DFT results

LiTlTeCl6 (P312, no. 149) was studied in r2SCAN+rVV10, where its mean atomic volume equals 28.9 Å^3/atom.
magnesium cadmium tungsten oxide (MgCd2WO6) (R3, no. 146) was studied in r2SCANh, where its calculated direct band gap equals 4.28 eV, its density equals 7.28 g cm⁻³ and its energy relative to competing phases equals 20 meV per atom.
Within r2SCAN, rubidium iridium telluride (Rb3Ir4Te8) (P2/m, no. 10) is found to have a density of 7.28 g cm⁻³, an energy relative to competing phases of 30 meV per atom, a cohesive energy per atom of 3.85 eV atom⁻¹ and a total DOS at the Fermi energy of 0.35 per eV per atom.
MoPt2-type VNi2 was studied in r2SCAN, where its calculated energy gap equals 0.00 eV.
Measurements on BaF2 (Fm-3m) find a surface energy of 0.28 J/m² (single crystal, solid-vapour). the (110) cubic BaF2 surface (Fm-3m, no. 225) was studied in r2SCAN, where its E_surf equals 0.46 J/m^2.
Within PBE, intermetallic DyPd2Ga (Pnma, no. 62) is found to have a shear modulus G of 32.3 GPa and an elastic modulus of 88 GPa.
strontium lead oxide (SrPbO2) (Cc, no. 9) was studied in r2SCAN+rVV10, where its density equals 7.75 g cm⁻³, its energy relative to competing phases equals 21 meV per atom and its cohesive energy per atom equals 4.82 eV atom⁻¹.
Measurements on MgTe (F-43m) find a band gap of 3.6 eV. magnesium telluride (MgTe) (P42/mnm, no. 136) was studied in HSE06, where its calculated direct band gap equals 3.28 eV.
Within r2SCAN+U, LaCrO4 (P6222) is found to have a largest local moment of 0.77 Bohr magnetons, a net magnetization of 0.11 T and an energy by which FM order is favored over the best competing order of 1 meV per magnetic atom.
Within r2SCAN+U, silver tungsten fluoride (AgWF8) (P21/m, no. 11) is found to have a largest local moment of 0.49 Bohr magnetons and a net magnetization of 0.00 T.
Sc2Rh5BeB2 (P4/mbm) was studied in r2SCAN, where its density equals 8.43 g cm⁻³, its energy relative to competing phases equals -58 meV per atom, its cohesive energy per atom equals 6.03 eV atom⁻¹ and its total DOS at the Fermi energy equals 0.40 per eV per atom.
Within r2SCAN+rVV10, AcTh2PS4 (I4/mcm, no. 140) is found to have a density of 7.32 g cm⁻³, an energy relative to competing phases of 117 meV per atom and a cohesive energy per atom of 6.22 eV atom⁻¹.
ZrSnSe3 (Pnma) was studied in r2SCAN+rVV10, where its formation energy per atom equals -1.14 eV atom⁻¹.
GdPdP (P63/mmc) was studied in r2SCAN, where its B0 equals 120 GPa.
intermetallic Nb2MnCo2Ga (R-3m, no. 166) was studied in r2SCAN, where its largest local moment equals 2.85 Bohr magnetons, its net magnetization equals 0.50 T, its absolute spin polarisation at the Fermi level equals 9 % and its energy by which FM order is favored over the best competing order equals -49 meV per magnetic atom.
sodium barium scandium oxide (NaBa2ScO4) (P4/mmm, no. 123) was studied in r2SCAN, where its magnetic moment equals 0.00 μB per atom.
Within PBE, manganese iron fluoride (MnFe2F9) (P4/mmm, no. 123) is found to have a density of 3.17 g cm⁻³, a cohesive energy per atom of 4.27 eV atom⁻¹ and a total DOS at the Fermi energy of 0.17 per eV per atom.
sodium lanthanum sulfide (NaLaS2) (P63mc, no. 186) was studied in r2SCAN+rVV10, where its density equals 3.67 g cm⁻³, its energy relative to competing phases equals 44 meV per atom and its cohesive energy per atom equals 4.97 eV atom⁻¹.
Within r2SCAN, indium titanium rhenium oxide (InTiReO7) (R3, no. 146) is found to have a mean atomic volume of 20.1 Å^3/atom.
K2CuRhCl6 (Fm-3m) was studied in DD-r2SCANH with spin-orbit coupling, where its offset of the lowest direct gap above the band gap computed with DD-r²SCANH equals 0.53 eV.
KCuSe (P63/mmc) was studied in r2SCANh, where its formation energy per atom equals -0.87 eV atom⁻¹.
Experimentally, ZrSeS (P-3m1) has a band gap of 1.46 eV (single crystal, n-type, approximate). ZrSeS (P21/m, no. 11) was studied in HSE06, where its calculated energy gap equals 1.29 eV.
cerium boride (CeB12) (Fm-3m, no. 225) was studied in r2SCAN, where its density equals 4.19 g cm⁻³, its energy relative to competing phases equals 48 meV per atom, its cohesive energy per atom equals 6.28 eV atom⁻¹ and its total DOS at the Fermi energy equals 0.24 per eV per atom.
potassium tin fluoride (K2SnF6) (P21/c, no. 14) was studied in r2SCAN, where its density equals 2.89 g cm⁻³, its energy relative to competing phases equals 21 meV per atom and its cohesive energy per atom equals 4.11 eV atom⁻¹.
Cs2TlAgF6 (Fm-3m) was studied in r2SCAN, where its mean atomic volume equals 19.2 Å^3/atom.
manganese chloride (Mn7Cl12) (R-3, no. 148) was studied in r2SCAN, where its density equals 3.11 g cm⁻³, its energy relative to competing phases equals 134 meV per atom and its cohesive energy per atom equals 3.41 eV atom⁻¹.
Within PBEsol+DMFT at 600 K, ZnCr2O4 (Fd-3m) is found to have a proportion of states on the magnetic ions at that gap's poorer edge of 79 %.
Within HSE06, SnGe8Si (Cm, no. 8) is found to have a calculated energy gap of 0.64 eV.
Within r2SCAN linear response, Monte Carlo, iron chromium oxide (Fe3CrO6) (R3, no. 146) (transition: Curie) is found to have a Curie temperature from linear response of 776 K.
terbium manganese gallium germanide (TbMn6GaGe5) (P-6m2, no. 187) was studied in r2SCAN (remark: 4f moments left out), where its largest local moment equals 3.26 Bohr magnetons, its net magnetization equals 0.00 T, its absolute spin polarisation at the Fermi level equals 0.0 % and its energy by which FM order is favored over the best competing order equals -36 meV per magnetic atom.
In the lab, As2O3 (monoclinic, P21/c) shows a band gap of 4.0 eV. Within r2SCAN, As2O3 (Pnn2) is found to have a calculated energy gap of 1.68 eV.
chromium vanadium selenide (CrV3Se4) (P2/m, no. 10) was studied in r2SCAN, where its density equals 5.84 g cm⁻³, its energy relative to competing phases equals 29 meV per atom and its cohesive energy per atom equals 4.40 eV atom⁻¹.